{"formula": "orthorhombic LuSi", "sg": "Cmcm, no. 63", "expt.": "band gap = 0 eV (metallic, no gap)", "xc": "r2SCAN", "theoretical band gap [eV]": 0.00}
{"formula": "trigonal WSn2S2Se4", "sg": "P3m1, no. 156", "xc": "HSE06", "remark": "doubtful: it includes the strain energy of another functional's geometry", "formation energy from the elements [eV atom⁻¹]": -0.25}
{"formula": "cubic K2YO6I", "sg": "Fm-3m, no. 225", "case": "+3% biaxial strain in the (001) plane", "xc": "rVV10", "theoretical smallest direct gap [eV]": 1.531}
{"formula": "β-Zn2P2O7", "expt.": "Zn2P2O7 (α, C2/c): density = 4.1 g/cm³ (directly measured density)", "xc": "HSE06", "crystallographic density D_x [g/cm^3]": 4.232, "⟨d_NN⟩ [angstrom]": 1.616, "unit cell dimension a [angstrom]": 6.585, "unit-cell parameter b [angstrom]": 8.301, "cell length c [angstrom]": 4.529, "interaxial angle β in the conventional cell [°]": 105.1}
{"formula": "hexagonal ordered W2CSi0.5Ge0.5", "sg": "P-6m2, no. 187", "xc": "rSCAN", "electronic DOS in a window of about ±0.2 eV centered on the Fermi energy [states/eV per atom]": 0.466}
{"formula": "monoclinic ordered Ba0.25Sr0.5Ca0.25Se0.5S0.5", "sg": "P2/m, no. 10", "xc": "PBEsol", "remark": "doubtful", "conduction-band effective mass [m_0]": 0.39}
{"formula": "hexagonal InGaYP3", "sg": "P63mc, no. 186", "xc": "r2SCAN", "conduction-band effective mass [m_0]": 0.12}
{"formula": "MoPt2-type VPt2", "case": "-1.5% biaxial strain in the (010) plane", "xc": "r2SCAN", "theoretical band gap [eV]": 0.00}
{"formula": "hexagonal LiCdSb", "sg": "P63mc, no. 186", "xc": "PBEsol", "remark": "without LO-TO splitting", "ω_max(Γ) [1/cm]": 221}
{"formula": "monoclinic La3Y3Bi3Te2Se", "sg": "Cm, no. 8", "case": "at 4 GPa", "xc": "r2SCAN", "electronic DOS in a window of about ±0.4 eV centered on the Fermi energy [states/eV per atom]": 0.436}
{"formula": "rhombohedral Ca2LaN2", "sg": "R-3m, no. 166", "xc": "r2SCAN+D3(BJ)", "softest optical mode frequency at q = 0 (negative if unstable) [1/cm]": 54.79}
{"formula": "cubic BAs", "sg": "F-43m, no. 216", "case": "-2% uniaxial strain along [001]", "expt.": "unstrained BAs (zinc blende, F-43m): smallest direct gap = 4.12 eV (300 K, spectroscopic ellipsometry)", "xc": "DSH", "theoretical smallest direct gap [eV]": 3.925}
{"formula": "cubic Hf3ZrN", "sg": "Pm-3m, no. 221", "xc": "LDA", "softest optical mode frequency at q = 0 (negative if unstable) [1/cm]": 120.4}
{"formula": "tetragonal Li2TlPO4", "sg": "I-42m, no. 121", "xc": "GAM", "theoretical band gap [eV]": 3.55}
{"formula": "trigonal YHf2N3", "sg": "P-3m1, no. 164", "case": "-1% uniaxial strain along [0001]", "xc": "SevenNet-0 (machine-learned potential)", "strain energy per atom [meV per atom]": 0.859, "longitudinal stress in uniaxial tension (+) or compression (−) [GPa]": -2.161}
{"formula": "cubic Cs2RbAsF6", "sg": "Fm-3m, no. 225", "case": "-0.8% uniaxial strain along [110]", "xc": "HSE06", "atomic volume [Å3/atom]": 21.5}
{"formula": "sulvanite-type Cu3NbS4", "expt.": "highest zone-centre phonon = 440 cm⁻¹ (infrared reflectivity)", "xc": "PBEsol", "remark": "without LO-TO splitting", "ω_max(Γ) [1/cm]": 433}
{"formula": "Zn2GaBiO6", "sg": "R3", "xc": "rSCAN", "remark": "doubtful: it includes the strain energy of another functional's geometry", "formation energy from the elements [eV atom⁻¹]": -1.51}
{"formula": "orthorhombic ordered Cs0.5Rb1.5CuO2", "sg": "Amm2, no. 38", "xc": "PBEsol", "formation energy from the elements [eV atom⁻¹]": -1.01}
{"formula": "PdPt5Ag2", "sg": "Immm", "xc": "HSE06", "atomic volume [Å3/atom]": 15.5}
{"formula": "hexagonal Sc3Pb", "sg": "P63/mmc, no. 194", "xc": "PBEsol", "incompressibility [GPa]": 68}
{"formula": "CaMgPd2Si2", "sg": "P-3m1", "xc": "r2SCAN", "electronic DOS in a window of about ±0.2 eV centered on the Fermi energy [states/eV per atom]": 0.384, "Drude plasma energy ħω_p averaged over directions [eV]": 5.757, "basal-plane Drude plasma energy ħω_p [eV]": 6.845, "Drude plasma frequency for light polarized along c [eV]": 2.391, "direction-averaged ρλ [10⁻¹⁶ Ω m²]": 12.03, "in-plane ρ_0 × λ (⊥ c) [10⁻¹⁶ Ω m²]": 8.750}
{"formula": "orthorhombic MnGa", "sg": "Cmcm, no. 63", "xc": "r2SCAN", "crystallographic density D_x [g/cm^3]": 7.063, "⟨d_NN⟩ [angstrom]": 2.542, "unit cell dimension a [angstrom]": 2.884, "unit-cell parameter b [angstrom]": 10.02, "cell length c [angstrom]": 4.058, "mean Ga-site bond distance (CN = 2) [angstrom]": 2.569}
{"formula": "tetragonal Cu10CoNi", "sg": "I4/mmm, no. 139", "xc": "r2SCAN", "electronic DOS in a window of about ±0.4 eV centered on the Fermi energy [states/eV per atom]": 0.441, "spin polarisation of the electronic states near the Fermi level [%]": -34.08, "largest on-site spin moment [μ_B]": 2.064}
{"formula": "LiCaBN2", "sg": "I-4m2", "xc": "LDA", "remark": "doubtful", "m_h* (harmonic average over directions) [m_0]": 3.294}
{"formula": "rhombohedral ordered In0.4Ga0.6N", "sg": "R3m, no. 160", "xc": "PBEsol", "formation energy from the elements [eV atom⁻¹]": -0.27}
{"formula": "orthorhombic HfCrPt4", "sg": "Pmmm, no. 47", "xc": "r2SCAN", "remark": "not the ground state", "magnetic moment [μB/atom]": 0.47}
{"formula": "trigonal Hf2W3CN4", "sg": "P3m1, no. 156", "xc": "r2SCAN", "ρ_ph(300 K) in the ab plane [μΩ·cm]": 38.70, "phonon resistivity ρ_ph parallel to c at room temperature [μΩ·cm]": 336.9, "electron-phonon mass enhancement parameter λ": 0.602, "electron mean free path (EMFP) at room temperature [nm]": 3.576}
{"formula": "monoclinic AuAsO2", "sg": "P21/m, no. 11", "case": "-1.6% biaxial strain in the (001) plane", "xc": "PBEsol", "static ε_r": 21.7}
{"formula": "BiSbSiO5", "sg": "Cm", "xc": "HLE17", "remark": "doubtful", "m_h* (harmonic average over directions) [m_0]": 1.853}
{"formula": "LaLu5Bi2O6", "sg": "Cm", "xc": "r2SCAN", "largest normal-mode wavenumber at the simulation cell's Brillouin-zone center [1/cm]": 539.6}
{"formula": "Na3TaS4", "sg": "I-42m", "xc": "vdW-DF-cx", "formation energy from the elements [eV atom⁻¹]": -1.30}